DFT results

With r2SCAN+D3(BJ), we obtain for monoclinic iron gallium iodide FeGaI6 (space group Cm, #8) (P = 2 GPa) an average volume per atom of 36.1 Å³/atom.

Calculations on trigonal La2SiBr2 (space group P-3m1, #164) with PET-OMAD-S+D3(BJ) (machine-learned potential) yield a single-crystal elastic constant C44 of 20.31 GPa and a Poisson's ratio (Hill) of 0.314.

With PET-MAD-S 1.6 (machine-learned potential), we obtain for monoclinic RhSiS (space group P21/c, #14) a ΔHf of -0.63 eV atom⁻¹.

With HSE, we obtain for tetragonal La-Cu-Sn compound LaCu4Sn2 (space group I4/mcm, #140) a calculated band gap of 0.00 eV.

With r²SCAN, we obtain for orthorhombic rubidium zirconium titanium phosphide Rb4ZrTiP4 (space group I222, #23) a ΔHf of -0.84 eV atom⁻¹.

With r²SCAN, we obtain for Mg2P2O7 (space group P21/c) a D_calc of 3.208 g/cm^3, an avg. NN distance rNN of 1.617 Å, an a of 4.503 Å, a lattice parameter b of 9.915 Å, a lattice parameter c of 5.207 Å and a conventional-cell β of 97.74 degrees. In the lab, Mg2P2O7 (monoclinic, P21/c) shows a density of 3.058 g/cm³.

With GGA-PBEsol, we obtain for trigonal HfTi3Si2C6 (space group P3m1, #156) (+1.6% [11-20] uniaxial strain) (remark: doubtful) a conduction-band effective mass of 0.65 mₑ.

With GGA-PBEsol, we obtain for CuNbO3 (space group P21/c) (+2% biaxial strain in the (001) plane, other dimensions held) a median of the optical transition energies of 3.079 eV, a strain energy of 10.75 meV per atom and a direction-averaged in-plane stress σip (positive for tension) of 7.845 GPa.

Calculations on orthorhombic Sn3Si6C (space group Imm2, #44) with WC (remark: doubtful: it includes the strain energy of another functional's geometry) yield a ΔHf of 0.35 eV atom⁻¹.

With SCAN+rVV10, we obtain for trigonal Hf2ZrSe4Te2 (space group P-3m1, #164) a calculated band gap of 0.00 eV.

Calculations on orthorhombic Nb-Mn compound Nb5Mn (space group Cmmm, #65) with PET-OMat-S (machine-learned potential) (remark: without LO-TO splitting) yield a top zone-centre optical mode of 246 1/cm.

Calculations on monoclinic Pd-Au-Ag-In compound Pd5AuAgIn5 (space group Cm, #8) (under biaxial strain of -0.5% in the (100) plane) with PET-OMAD-S (machine-learned potential) yield an average volume per atom of 19.9 Å³/atom.

Calculations on Na5NpO6 (space group C2/m) (+2.25% biaxial strain in the (100) plane) with GGA-PBEsol yield an average volume per atom of 13.4 Å³/atom. In the lab, unstrained Na5NpO6 (C2/m) shows a volume of 13.07 Å³/atom (298 K, diffraction).

With DFT-LDA, we obtain for rhombohedral sodium tin arsenide NaSn2As2 (space group R-3m, #166) (remark: doubtful: it includes the strain energy of another functional's geometry) a ΔHf of -0.26 eV atom⁻¹.

With r2SCAN50, we obtain for LiAuCl2 (space group R-3m) a calculated band gap of 7.17 eV.

Calculations on orthorhombic Sr-Pd-Ga compound Sr2PdGa3 (space group Fmmm, #69) with GGA-PBEsol yield a ΔHf of -0.54 eV atom⁻¹.

With GGA-PBEsol, we obtain for tetragonal cerium cobalt silicide CeCoSi (space group P4/nmm, #129) a magnetic moment per atom of 0.40 μ_B/atom.

With DD-r2SCANH, we obtain for orthorhombic C6H2Br2N2O (space group P212121, #19) a calculated direct band gap of 4.343 eV.

With r²SCAN, we obtain for rhombohedral Cd2Zn5S4Se3 (space group R3m, #160) an a of 3.974 Å, a lattice parameter c of 69.02 Å, a D_calc of 4.838 g/cm^3 and an avg. NN distance rNN of 2.388 Å.

Calculations on trigonal Al6Se5S (space group P3m1, #156) with PET-OMat-S+D3(BJ) (machine-learned potential) yield an average volume per atom of 23.9 Å³/atom.

Calculations on monoclinic CsRbI2O6 (space group Pm, #6) with mBJ yield an orientationally averaged effective hole mass (harmonic average) of 0.999 mₑ and a median of the optical transition energies of 9.866 eV.

With r2SCAN+SOC, we obtain for cubic Ni-Cu-Sn compound Ni2CuSn (space group Fm-3m, #225) an average volume per atom of 12.9 Å³/atom. Experimentally, it has a volume of 13.05 Å³/atom (diffraction).

Calculations on tetragonal perovskite strontium tin oxide with r²SCAN yield a calculated band gap of 2.51 eV. Experimentally, SrSnO3 (Pnma) has a band gap of 4.0 eV (approximate value).

Calculations on monoclinic lanthanum palladium platinum silicide La4PdPt3Si4 (space group C2, #5) (under biaxial strain of +2% in the (001) plane) with PET-OMat-S (machine-learned potential) yield an average volume per atom of 22.7 Å³/atom.